First-principles data

- tetragonal Fe4CoGa5 (P4/mmm): BEEF-vdW total magnetic moment per atom 0.24 μB/atom
- cubic SrNbS3 (Pm-3m): rMS-RPBEl formation energy -1.25 eV atom⁻¹
- hexagonal UPtPb (P-62m): PET-OMat-S (machine-learned potential) elastic tensor component C44 34.65 GPa, Voigt-Reuss-Hill Poisson ratio ν_VRH 0.388, longitudinal sound velocity vl (polycrystalline) 2.901 km/s, polycrystalline transverse sound velocity 1.240 km/s, Debye temperature from elastic constants 145.9 K
- Zn6STe5 (P3m1), -3% biaxial strain in the (10-10) plane: evGW0@r²SCAN theoretical direct gap Eg,dir 1.662 eV
- monoclinic Ce2NOCl (P2_1/m): PET-OMat-S (machine-learned potential) atomic volume 19.8 A^3/atom
- AuCu2Al (F-43m): EAM (force field) E − E(P4/mmm) 41.02 meV atom⁻¹
- C4H12F4O2Se2Sn2 (P-1): DD-r²SCANH theoretical direct gap Eg,dir 6.862 eV
- MoIrCuAl5 (P3m1): rev-vdW-DF2 density of electronic states g(E) within roughly 0.2 eV on either side of the Fermi level 0.565 states/eV per atom
- tetragonal Sr4CaCu (P4/mmm): r²SCAN bulk elastic modulus 16 GPa
- B2 calcium monotelluride, under an applied pressure of 0.5 GPa: GGA-PBEsol atomic volume 28.6 A^3/atom; vs expt.: CaTe (Fm-3m) at ambient pressure: volume = 31.93 Å³/atom (diffraction)
- monoclinic TiH4 (C2/c), under an applied pressure of 2 GPa: rev-vdW-DF2 theoretical energy gap 0.00 eV
- rhombohedral ordered In0.5Al0.5Sb (R3m), +1% equibiaxial strain in (0001): mBJ electron effective mass 0.07 m_0
- monoclinic C12H6Se6 (C2/c), under an applied pressure of 4 GPa: DFT-LDA theoretical direct gap Eg,dir 0.509 eV
- tetragonal ordered Mg0.5Hg0.25Zn0.25S (I-42m), [100], [001] shear strain component = +2.25%: GGA-PBEsol mh* (harmonic average over directions) 0.469 m_0, elastic strain energy 1.018 meV atom⁻¹, τ 0.654 GPa
- cubic CdScPdNi (F-43m): r²SCAN atomic volume 16.3 A^3/atom
- tetragonal Cu2MnGaSe4 (I-42m): GGA-PBEsol unit-cell parameter a 5.569 Å, c lattice constant 11.01 Å, ρ_calc 5.520 g/cm3, mean nearest-neighbour distance 2.388 Å
- triclinic Ag4Al5 (P-1): EAM (force field) atomic volume 16.7 A^3/atom
- tetragonal bismuth monotelluride (BiTe) (P4/mmm): RPA@r²SCAN formation energy -0.03 eV atom⁻¹; vs expt.: BiTe (P-3m1): formation enthalpy = -34 kJ/mol, or -0.1762 eV/atom (298 K, EMF of concentration cells)
- orthorhombic Hf2FePb (Cmcm): MACE-MPA-0 (machine-learned potential) (remark: without LO-TO splitting) highest phonon wavenumber at q = 0 (without LO–TO splitting) 154 cm^-1
- monoclinic C22H17N (C2), under an applied pressure of 3 GPa: HSE06+D3 unit-cell parameter a 10.47 Å, b-axis length 11.19 Å, c lattice constant 5.640 Å, ρ_calc 1.489 g/cm3, mean nearest-neighbour distance 1.124 Å, min. H–1NN distance 1.075 Å
- rhombohedral RaSnH6 (R-3): r²SCAN mh* (harmonic average over directions) 1.318 m_0, shear modulus (VRH average) 18.13 GPa, E_VRH 44.83 GPa, elastic tensor component C11 57.65 GPa, elastic tensor component C12 9.86 GPa
- CS14 (R-3m), at 3 GPa: PET-OMat-S+D3(BJ) (machine-learned potential) atomic volume 21.2 A^3/atom; vs expt.: CS14 (R-3m) at ambient pressure: volume = 25.30 Å³/atom (diffraction)
- tetragonal CaGdSeS (P4mm): HSE (remark: not the ground state) total magnetic moment per atom 1.81 μB/atom
- trigonal NaLiZnO2 (P3m1), [0001] axis strained uniaxially by -3.6%: MACE-MPA-0 (machine-learned potential) elastic strain energy 4.922 meV atom⁻¹, uniaxial stress (tension positive) -3.804 GPa
- triclinic RbSeO4F (P-1): GGA-PBEsol atomic volume 17.4 A^3/atom
- Sn3SiC (Ima2): GGA-PBEsol formation energy 0.37 eV atom⁻¹
- rhombohedral ordered K0.5Na0.5SrCl3 (R3), -1.6% equibiaxial strain in (10-10): OFR2 electron effective mass 0.45 m_0
- tetragonal VSnO4 (I4_1md), ++−− spin pattern: r²SCAN highest spin magnetic moment among all atomic sites 0.987 μ_B, E − E(FM start) 6.285 meV per V atom
- monoclinic cobalt monogermanide: HSE atomic volume 12.8 A^3/atom
- tetragonal ordered Zr4FeIn0.5Ga2.5 (I4/mmm): PET-OMat-S (machine-learned potential) (remark: doubtful: it relaxed to a cell whose proportions differ from the given one's by over 8%) formation energy -0.38 eV atom⁻¹
- hexagonal strontium dichloride (SrCl2) (P6_3/mmc): G0W0+BSE n_BSE(589 nm) 1.899; vs expt.: SrCl2 (Fm-3m): refractive index = 1.65 (at 589 nm)
- trigonal Nb4CoPtAl6 (P-3m1), -0.8% equibiaxial strain in (0001): r²SCAN density of electronic states g(E) within roughly 0.4 eV on either side of the Fermi level 0.548 states/eV per atom, elastic strain energy 2.104 meV atom⁻¹, avg. in-plane stress (+ = tension) -2.674 GPa